{"formula": "β-TeO3", "case": "(0001) biaxial strain, ε = -1%", "xc": "PET-MAD-S 1.6+D3(BJ) (machine-learned potential)", "cell volume per atom [Å3/atom]": 11.3, "experiment": "unstrained TeO3 (R-3c): volume = 11.35 Å³/atom (diffraction)"}